Calculated properties

Calculations on CrGe$_{2}$Ti$_{8}$ in Immm, no. 71 with DFT (r2SCAN) yield an average volume per atom of 16.1 A^3/atom.
Calculations on C$_{10}$H$_{14}$N$_{2}$O$_{4}$Se in P2$_{1}$, no. 4 with r2SCAN+rVV10 yield an average volume per atom of 8.9 A^3/atom.
With r2SCAN+U, we obtain for CuFe$_{4}$NiO$_{8}$ in C2/m, no. 12 an average volume per atom of 10.5 A^3/atom.
With r2SCAN+U, we obtain for FeO$_{4}$P in P6$_{3}$mc, no. 186 an average volume per atom of 19.7 A^3/atom. In experiments on FeO4P (P3121), the volume is 13.73 Å³/atom (diffraction).
Calculations on Mg2Ir2Si in C2/c with DFT (r2SCAN) yield an average volume per atom of 17.2 A^3/atom.
Calculations on LiTl2NbS4 in Fddd with r2SCAN+rVV10 yield an average volume per atom of 26.5 A^3/atom.
Calculations on Ca$_{2}$O$_{6}$RhSb in P2$_{1}$/c, no. 14 with DFT (r2SCAN) yield an average volume per atom of 11.7 A^3/atom.
With DFT (r2SCAN), we obtain for LiGaSnO4 in Imma an average volume per atom of 11.2 A^3/atom.